{"formula": "CaLa2Cu", "sg": "#166", "xc": "PBEsol", "mean atomic volume [A^3/atom]": 31.7}
{"formula": "K2CuIrH6", "sg": "P-3m1", "xc": "PBEsol", "average ε∞": 3.919, "directionally averaged long-wavelength refractive index": 1.980}
{"formula": "Mg3GeSe4", "sg": "I-42m", "case": "on the lattice of Mg3SnSe4", "xc": "LDA", "average ε∞": 6.133, "directionally averaged long-wavelength refractive index": 2.476, "linear birefringence (e-ray index minus o-ray index)": -0.075}
{"formula": "Tl2CdSnTe3Se", "sg": "#8", "xc": "r²SCAN", "mean atomic volume [A^3/atom]": 30.6}
{"formula": "VRuCo2", "sg": "#123", "xc": "optB88-vdW", "ΔHf [eV atom⁻¹]": -0.17}
{"formula": "Sb2Se2Te", "sg": "#166", "xc": "r2SCAN+D3(BJ)", "min. optical phonon freq. at Γ (imag. as negative) [cm^-1]": 47.58}
{"formula": "ZrTi2SiO8", "sg": "Cmmm", "xc": "PBEsol", "VRH shear modulus G [GPa]": 118.4, "E_Hill [GPa]": 303.1, "ν (Hill average)": 0.280, "polycrystalline longitudinal sound velocity [km/s]": 9.152, "vt (polycrystal) [km/s]": 5.058}
{"formula": "LaNiCuGa", "sg": "#160", "case": "uniaxial strain ε = +3% along [1-100]", "xc": "HSE06", "electronic density of states near the Fermi level (within about 0.2 eV) [states/eV per atom]": 0.605, "Fermi-surface average of vF [10⁵ m/s]": 4.515, "E_strained − E_unstrained [meV/atom]": 4.053, "σ (uniaxial, tension positive) [GPa]": 2.435}
{"formula": "YPb2", "sg": "Cmcm", "xc": "HSE06", "mean atomic volume [A^3/atom]": 28.3, "lab value": "volume = 27.77 Å³/atom (diffraction)"}
{"formula": "K2HfNbO6", "sg": "#225", "xc": "PBEsol", "K0 [GPa]": 170}
{"formula": "K2Li2SSe", "sg": "#99", "xc": "PBEsol", "K0 [GPa]": 28}
{"formula": "BaFeO3", "sg": "#221", "case": "ε_biax = -2.25% in the (001) plane", "xc": "PET-OMat-S (machine-learned potential)", "mean atomic volume [A^3/atom]": 12.7, "lab value": "unstrained BaFeO3 (R3m): volume = 13.08 Å³/atom (293 K, diffraction)"}